First-principles data

When KO3Br (space group R3m, No. 160) is calculated with PBE, the volume is 18.6 Å3/atom. Experimentally, it has a volume of 16.95 Å³/atom (diffraction).

We ran PBEsol on YAlN2 (space group P4/mmm) (remark: without LO-TO splitting) and found that its top zone-centre optical mode is 609 cm⁻¹.

We ran PBE on W3Pt (space group Cmmm, No. 65) (at a pressure of 4.5 GPa) and found that its density of electronic states g(E) within roughly 0.2 eV on either side of the Fermi level is 0.534 states/eV per atom and its mean Fermi speed is 5.670 10⁵ m/s.

We ran LAK on Mo3TiN4 (space group R-3m) (remark: doubtful: it includes the strain energy of another functional's geometry) and found that its formation energy per atom is -0.51 eV/atom.